## Ba2Au3Cu (Fmmm), neutral Au vacancy (site 2 of 2), 36-atom cell, from the pure elements
DFT-PBEsol results
E_f: 1.21 eV

## HfTi4NbN6 (P3m1), Mn dopant on a Ti site (site 1 of 4), 1 of 16 replaced
DFT-PBEsol results
near-Fermi-level density of states (DOS, window half-width ≈ 0.4 eV): 0.425 states/eV per atom
electron spin polarization in an energy window around E_F: 5.44 %
net spin magnetic moment per cell: 3.855 μB
maximum local spin moment: 3.410 μB

## 1T-NbTe2
r²SCAN+D3(BJ) results
near-Fermi-level density of states (DOS, window half-width ≈ 0.4 eV): 0.576 states/eV per atom

## Ta3W2Mo2 (P-1)
PET-MAD-S 1.6 (machine-learned potential) results
volume per atom: 16.7 A^3/atom

## CuAgAl2STe3 (P1)
MACE-MPA-0 (machine-learned potential) results
E_f: -0.45 eV per atom

## SnGePt2O8 (Immm)
DFT-PBEsol results
E_f: -1.11 eV per atom

## Bi2MoO6 (P4_2/mnm), Sn dopant on a Bi site, with 25% tin
rev-vdW-DF2+U results
net spin magnetic moment per cell: 1 μB
maximum local spin moment: 0.904 μB

## Pd2Se3, neutral Pd antisite on the Se site (3-fold site) in a sheet, 20 atoms per supercell
DFT (LDA) results
calculated energy gap between occupied and unoccupied states: 0.113 eV

## MnTi2S4 (C2/m)
DFT-HSE06 results
remark: doubtful
total magnetic moment per atom: 0.43 Bohr magnetons per atom

## Na2NiFeF7 weberite
DFT-r2SCAN results
remark: not the ground state
a-axis length: 7.188 Å
lattice constant b: 10.25 Å
lattice constant c: 7.438 Å
lab value: a = 7.234 Å (on the paper's own axes)

## CaRhGeSi2(100) surface (I4mm), thickness t = 4.2 Å
DFT-r2SCAN results
average nearest-neighbor distance: 2.532 Å
film thickness (nucleus to nucleus): 2.183 Å
closest atom–atom distance: 2.346 Å

## Mg2CuInS4 (I-42m), Mn dopant on a Cu site, 1 of 4 replaced
HISS results
remark: doubtful: the moment doesn't fit the electron count, so bands are partly filled on this k-mesh
calculated max. energy gap near E_F: 2.483 eV
calculated energy gap between occupied and unoccupied states: 0.000 eV
net spin magnetic moment per cell: 4.25 μB
maximum local spin moment: 4.415 μB

## Pd6ZnBi (P4/mmm), neutral Zn vacancy, 32-atom supercell, referenced to the pure elements
DFT-r2SCAN results
E_f: 2.73 eV

## Ag2PbSnCl6 (R3), neutral Ag antisite on the Cl site (site 2 of 2), 30 atoms per supercell
TASK results
calculated max. energy gap near E_F: 2.380 eV
calculated energy gap between occupied and unoccupied states: 2.380 eV

## MgCdZnSe3 (Imm2), (010) surface, 6.2 Å film
DFT-HSE06 results
calculated E_g^dir: 2.743 eV

## Cd3Zn2SSe4 (Cm), neutral Zn vacancy (site 1 of 2), 30 atoms per supercell
DFT (LDA) results
remark: doubtful: the moment doesn't fit the electron count, so bands are partly filled on this k-mesh
net spin magnetic moment per cell: 0.552 μB
maximum local spin moment: 0.070 μB